- CuGaO2 (copper gallium oxide) (space group Cmmm), initial structure: Cmmm, form 1: PBE+D3(BJ) ΔE_f -1.10 eV atom⁻¹
- BiSbSe2 (space group P3m1): PBE+D3 calculated VBM–CBM gap 0.00 eV
- WC-type VN (space group P-6m2): DFT-PBE mean atomic volume 8.6 A^3/atom [observed: VN (Fm-3m): volume = 8.82 Å³/atom (293 K, diffraction)]
- Co-Ni-Cu compound CoNiCu (space group I4mm): EAM (force field) B_0 157 GPa
- Pb2HfZrO6 (lead hafnium zirconium oxide) (space group Fm-3m): mBJ CBM effective mass 0.34 m₀
- Ag2TaNbO6 (silver tantalum niobium oxide) (space group R3), +2% (0001) biaxial strain, out-of-plane dimension fixed: DFT-PBE calculated VBM–CBM gap 1.96 eV
- PbFCl-type CaFCl: DFT-PBE mean atomic volume 17.8 A^3/atom [observed: volume = 17.23 Å³/atom (diffraction)]
- beta-Ta (space group P42/mnm), (001)-plane biaxial strain: +0.5%: DFT-PBE mean atomic volume 18.8 A^3/atom [observed: unstrained Ta (P-421m): volume = 18.44 Å³/atom (295 K, diffraction)]
- Hg2HfSe4 (mercury hafnium selenide) (space group I-4): PET-OMAD-S (machine-learned potential) ΔE_f -0.51 eV atom⁻¹
- CdSiSb2 (space group P3m1), same cell size and shape as CdSiBi2: DFT-PBE calculated VBM–CBM gap 0.00 eV
- β-quartz GeO2 (space group P6222): DFT-PBEsol lowest ω_opt(Γ) (< 0 if imaginary) -110.9 1/cm
- SrSi2 (strontium silicide) (space group I4/mmm): DFT-r2SCAN elastic stiffness constant C44 -10.73 GPa